DFT results

According to PW91, GaScN₂ in R3̄m has a V/N of 11 Å³/atom.
Experimentally, unstrained InN (P63mc) has a volume of 15.39 Å³/atom (diffraction). According to GGA-PBE, B1 indium nitride (+0.75% biaxial strain in the (001) plane) has a V/N of 13 Å³/atom.
According to PET-OMAD-S (machine-learned potential), Na4IrO4 in I4/m (at 15 GPa) has a V/N of 11 Å³/atom.
When YAs (Fm-3m) is measured, the volume is 24.21 Å³/atom (diffraction). According to GGA-PBE, rock-salt YAs in Fm-3m has a V/N of 25 Å³/atom.